ordered Sc₀.₄In₀.₂Al₀.₄N in R3̄m, -1.2% biaxial strain parallel to (0001) | r2SCAN meta-GGA (remark: without LO-TO splitting) | highest zone-center phonon frequency 751 cm-1
Mg2Si in Fm-3m, -1.2% uniaxial strain along [001] | DFT (PBEsol) (remark: without LO-TO splitting) | highest zone-center phonon frequency 286 cm-1; vs measured: unstrained Mg2Si (Fm-3m): highest zone-centre phonon = 267 cm⁻¹ (at 300 K)
PbZn₃S₃Te in P3m1 | PET-MAD-S 1.6 (machine-learned potential) (remark: without LO-TO splitting) | highest zone-center phonon frequency 320 cm-1
In₃Ga₂AlN₆ in P3m1 | DFT (PBEsol) (remark: without LO-TO splitting) | highest zone-center phonon frequency 762 cm-1
RuCuIr₂ in Fm3̄m | DFT-LDA (remark: doubtful; without LO-TO splitting) | highest zone-center phonon frequency 202 cm-1
Ta2CuAl3 in R-3m | MACE-MPA-0 (machine-learned potential) (remark: without LO-TO splitting) | highest zone-center phonon frequency 507 cm-1
CuGeSb in P2₁3 | r2SCAN meta-GGA (remark: without LO-TO splitting) | highest zone-center phonon frequency 204 cm-1
RuAl₂ in I4/mmm, uniaxial [110] strain of -1.5% | MACE-MPA-0 (machine-learned potential) (remark: without LO-TO splitting) | highest zone-center phonon frequency 423 cm-1
Hg2Te2Se3S in Cm, +1.5% biaxial strain in the (001) plane | rVV10 (remark: without LO-TO splitting) | highest zone-center phonon frequency 269 cm-1
SrGa4O7 in C2/c, +1.5% uniaxial strain along [010] | r2SCAN meta-GGA (remark: without LO-TO splitting) | highest zone-center phonon frequency 820 cm-1
NaLiZrSe₃ in C2/m, -0.8% biaxial strain parallel to (001) | DFT (PBEsol) (remark: without LO-TO splitting) | highest zone-center phonon frequency 285 cm-1
Mg₂TiZn₆ in P6/mmm | DFT (PBEsol) (remark: without LO-TO splitting) | highest zone-center phonon frequency 230 cm-1
TaMoN2 in Cmc21 | DFT (PBEsol) (remark: without LO-TO splitting) | highest zone-center phonon frequency 606 cm-1
Mg₄IrRhGe₂ in P6̄m2 | DFT (PBEsol) (remark: without LO-TO splitting) | highest zone-center phonon frequency 315 cm-1
Ba2AgCu in R3m, -3% biaxial strain in the (11-20) plane, other dimensions held | HSE06 hybrid DFT (remark: without LO-TO splitting) | highest zone-center phonon frequency 141 cm-1
1T-NbSe2 in P-3m1, -0.75% uniaxial strain along [1-100] | optPBE-vdW (remark: without LO-TO splitting) | highest zone-center phonon frequency 296 cm-1
MnRuAl in P4/nmm, at the lattice parameters of MnFeAl | DFT (PBEsol) (remark: without LO-TO splitting) | highest zone-center phonon frequency 438 cm-1
ordered Sn₀.₅Ge₀.₅S₀.₇₅Se₀.₂₅ in Cm, -1% biaxial strain parallel to (001) | PET-OMat-S (machine-learned potential) (remark: without LO-TO splitting) | highest zone-center phonon frequency 233 cm-1
Ba₂Ag₅YSe₅S in Cm | r2SCAN meta-GGA (remark: without LO-TO splitting) | highest zone-center phonon frequency 234 cm-1
NbB3 in R-3m | DFT (PBEsol) (remark: without LO-TO splitting) | highest zone-center phonon frequency 870 cm-1
Cd₄ZnGa in P4/mmm | HSE06 hybrid DFT (remark: without LO-TO splitting) | highest zone-center phonon frequency 129 cm-1
Ca₃Sn₂PbTe₆ in C2/m | PET-OMAD-S (machine-learned potential) (remark: without LO-TO splitting) | highest zone-center phonon frequency 164 cm-1
BiSbO₄ in Cmc2₁ | DFT (PBEsol) (remark: without LO-TO splitting) | highest zone-center phonon frequency 769 cm-1; vs measured: BiSbO4 (C2/c): highest zone-centre phonon = 783 cm⁻¹ (powder, Raman)
GaAl₂N₃ in Cc | DFT (PBEsol) (remark: without LO-TO splitting) | highest zone-center phonon frequency 714 cm-1
Ba₆HfO₈ in Fm3̄m | SevenNet-0 (machine-learned potential) (remark: without LO-TO splitting) | highest zone-center phonon frequency 536 cm-1
PtAgCuAl3 in Pmm2 | PET-OMAD-S (machine-learned potential) (remark: without LO-TO splitting) | highest zone-center phonon frequency 331 cm-1
ZrAlSe in P4/nmm, on the lattice of ZrGaSe | r2SCAN meta-GGA (remark: without LO-TO splitting) | highest zone-center phonon frequency 391 cm-1
Be₆S₅O in P31m, +1.6% biaxial strain parallel to (0001) | DFT (PBEsol) (remark: without LO-TO splitting) | highest zone-center phonon frequency 663 cm-1
B20 CoSi | vdW-DF2 (remark: without LO-TO splitting) | highest zone-center phonon frequency 390 cm-1; vs measured: highest zone-centre phonon = 420 cm⁻¹ (single crystal, infrared reflectivity)
KVI₃ in P6₃/mmc | r2SCAN meta-GGA (remark: not the ground state; without LO-TO splitting) | highest zone-center phonon frequency 230 cm-1
ordered Ga₀.₂₅Al₀.₇₅Sb₀.₂₅As₀.₇₅ in P3m1 | GFN1-xTB (tight binding) (remark: without LO-TO splitting) | highest zone-center phonon frequency 386 cm-1
Y₂ZrZn in P4mm | MACE-MPA-0 (machine-learned potential) (remark: without LO-TO splitting) | highest zone-center phonon frequency 140 cm-1